compound	space group	system	functional	remark	result	experiment
CaCN2 (calcium cyanamide)	R-3m	-	r2SCAN+rVV10	-	calculated density 2.33 g/cc; E_hull (compound itself excluded from the hull) -451 meV/atom; E_coh per atom 5.94 eV per atom	density 2.29 g/cm³ (hexagonal, 298 K)
InGa4AlN6	Pmm2	carriers: holes	PBEsol, with HSE06's band energies	-	mobility of holes along the most favourable axis, computed using full matrix elements 200 cm²/Vs; hole weighted mobility μw (mobility × DOS mass^(3/2)) 190 cm²/Vs; τm (holes) 36 fs; magnitude of the thermoelectric power α for hole doping of 10¹⁸ cm⁻³ within that model 490 uV/K; acoustic-phonon share of the inverse hole mobility 1/μh (nearest 5%) 5 %; m*_DOS,h (HSE06 bands) 1.73 m_e	-
Mg2SnSe4	Pnma	-	r2SCAN+rVV10	-	formation energy -1.02 eV per atom	-
Al2MgAs2Se	Imm2	temperature: 300	r2SCAN+rVV10	-	κL along c at room temperature (r2SCAN-BTE) 27.30 W m⁻¹ K⁻¹	-
CuNd2BaO5	Pnma	temperature: 300	Boltzmann equation in the hybrid HSE06	without scattering by spins	average lattice thermal conductivity at room temperature (HSE06) 1.95 W m⁻¹ K⁻¹; lattice thermal conductivity along the least conductive direction at room temperature (BTE, HSE06) 1.76 W m⁻¹ K⁻¹; ratio of κL along the most conductive direction to that along the least conductive at room temperature (Boltzmann transport, HSE06) 1.28	-
BeGaBO4	R3	-	r²SCAN	-	mean linear thermal expansion coefficient at room temperature within the full quasi-harmonic approximation (r2SCAN) 2.5 10⁻⁶/K; absolute ratio of negative- to positive-Grüneisen mode contributions to thermal expansion at room temperature, calculated with r²SCAN 12 %; κ_lat/α_linear (r2SCAN, 300 K) 8.92 MW/m	-
Ag2ZnGeTe4	I-4	temperature: 300	r2SCAN+rVV10	-	κL along c at room temperature (r2SCAN-BTE) 1.25 W m⁻¹ K⁻¹	-
GaInAuAgTe3Se	P1	temperature: 900, bands: hse06, carriers: holes, doping: 19	AMSET without the carriers' screening of phonons (r2SCAN's bands fitted to HSE06's, with spin-orbit coupling)	-	POP share of the total hole scattering rate at 900 K (pure crystal) 85 %; 1/τ_POP (holes, pure crystal, 900 K) 117.7 per ps; Seebeck coefficient calculated with AMSET at 900 K and a hole concentration of 10¹⁹ cm⁻³ 380 uV/K	-
Sr3WO6 (tristrontium tungstate)	P21/c	temperature: 300	r2SCAN+U	-	r2SCAN+U Boltzmann-transport lattice thermal conductivity κl along the highest-κ direction at room temperature 1.94 W m⁻¹ K⁻¹; orientation-averaged κph at room temperature with all elements monoisotopic (Boltzmann transport, r2SCAN with a Hubbard U correction) 1.80 W m⁻¹ K⁻¹; relative weight of four-phonon processes in the scattering of heat-conducting phonons at room temperature (r2SCAN+U Boltzmann transport) 18.8 %; Λ50 (r2SCAN+U phonon BTE, 300 K) 13.8 nm; r2SCAN+U phonon thermal conductivity in the a direction at room temperature from Boltzmann transport theory 1.71 W m⁻¹ K⁻¹; lattice thermal conductivity along the b axis at room temperature (BTE, r2SCAN+U) 1.76 W m⁻¹ K⁻¹	-
Be2Zn3Te5	C2	(30-1) facet	r²SCAN	-	ionization potential 5.47 eV	-
GaSc2GeO2	P4/mmm	-	GGA-PBEsol	-	G 35 GPa; tensile modulus 93 GPa	-
half-Heusler BiIrHf	-	(110) facet	r2SCAN+rVV10	-	surface formation energy 1.76 J m⁻²	-
BeB2O4	R-3	temperature: 300	r²SCAN	-	largest principal value of the r2SCAN BTE lattice thermal conductivity tensor at room temperature 125.34 W m⁻¹ K⁻¹; mean κ_lat at room temperature with no phonon–isotope scattering (r2SCAN phonon BTE) 95.79 W m⁻¹ K⁻¹; four-phonon (4ph) share of scattering among the phonons responsible for heat transport at room temperature from the Peierls–Boltzmann equation in r2SCAN 1.8 %; mean free path above which phonons carry half of the heat at room temperature (Boltzmann transport, r²SCAN) 298.0 nm; lattice thermal conductivity along the a axis at room temperature from the Boltzmann transport equation with r2SCAN 78.47 W m⁻¹ K⁻¹; lattice contribution to the thermal conductivity along b at room temperature (Boltzmann transport, r2SCAN meta-GGA) 78.47 W m⁻¹ K⁻¹	-
LiAu	F-43m	-	HSE	-	calculated Eg (direct) 2.48 eV; calculated density 6.56 g/cc; E_hull (compound itself excluded from the hull) 498 meV/atom	-
Zn2TeS	I-42d	-	r²SCAN	-	G 30 GPa; tensile modulus 78 GPa	-
BiAg6Li11NaSb5	P-4m2	-	Meep, on r2SCAN with the gap of HSE06	-	wire-grid PER at 365 nm 59.2 dB; transmission of the wire grid at 365 nm 57 %	-
BiMgBeO6As	P21/c	-	HSE	-	formation energy -1.90 eV per atom	-
hexagonal niobium disilicide	-	(10-12) facet	r²SCAN	-	vacuum work function 4.75 eV	NbSi2 (P6222): work function 4.34 eV
GeN	Cmc21	-	r²SCAN	-	G 68 GPa; tensile modulus 173 GPa	-
AlW	P4/nmm	-	r²SCAN	-	current spin polarization P (majority minus minority) 0.00 %; ħω_p (minimum over directions) 2.99 eV; max. eigenvalue of the ωp tensor 5.18 eV; ρλ 14.0 10⁻¹⁶ Ω m²; resistivity–mean free path product along the most favorable axis 11.0 10⁻¹⁶ Ω m²; worst-axis ρλ product 30.5 10⁻¹⁶ Ω m²	-
AlZn2Cu	P4mm	-	GGA-PBEsol	-	formation energy -0.04 eV per atom	-
Mg2La3N4	R-3m	-	GGA-PBEsol	-	calculated density 6.05 g/cc; E_hull (compound itself excluded from the hull) 9 meV/atom; density of states at the Fermi energy 0.12 per eV per atom	-
AgVO3 (silver metavanadate)	R3c	-	r2SCAN+U	-	volume 11.2 Å3/atom	AgVO3 (C2/c): volume 14.08 Å³/atom (diffraction)
Sc2S3 (scandium(III) sulfide)	Immm	temperature: 300	r²SCAN	-	largest principal value of the r2SCAN BTE lattice thermal conductivity tensor at room temperature 13.62 W m⁻¹ K⁻¹; mean κ_lat at room temperature with no phonon–isotope scattering (r2SCAN phonon BTE) 10.89 W m⁻¹ K⁻¹; four-phonon (4ph) share of scattering among the phonons responsible for heat transport at room temperature from the Peierls–Boltzmann equation in r2SCAN 7.7 %; mean free path above which phonons carry half of the heat at room temperature (Boltzmann transport, r²SCAN) 44.6 nm; lattice thermal conductivity along the a axis at room temperature from the Boltzmann transport equation with r2SCAN 13.62 W m⁻¹ K⁻¹; lattice contribution to the thermal conductivity along b at room temperature (Boltzmann transport, r2SCAN meta-GGA) 7.61 W m⁻¹ K⁻¹	-
ScTiB4	P6/mmm	-	r²SCAN	-	bulk modulus B 226 GPa	-
β-boron oxide	-	-	r2SCAN+rVV10	-	calculated density 3.14 g/cc; E_hull (compound itself excluded from the hull) 9 meV/atom; E_coh per atom 6.76 eV per atom	density 3.11 g/cm³ (B2O3-II); B2O3 (phase not stated): cohesive energy 3145.7 kJ/mol (298 K, enthalpy of atomisation at 298.15 K)
Bi3SbS6	P21	-	HSE	-	calculated Eg (direct) 1.59 eV	-
Be3Ni2Si	P3m1	(10-10) facet, NSP calculation	r²SCAN	-	surface formation energy 1.85 J m⁻²	-
TaMg2LaN4	P3121	-	DD-RSH-CAM with spin-orbit coupling	-	calculated DD-RSH-CAM minimum direct gap minus fundamental gap 0.16 eV	-
Ge2SeS	R3m	-	r2SCANh	-	calculated electronic band gap 1.74 eV	Ge2SeS (alloy, Pnma): band gap 1.38 eV (polarised absorption and photoreflectance)
CaGe2 (calcium digermanide)	I41/amd	(110) facet	GGA-PBEsol	-	surface formation energy 0.54 J m⁻²	-
ZnCd2MgSb4	P21	-	HSE	-	formation energy -0.16 eV per atom	-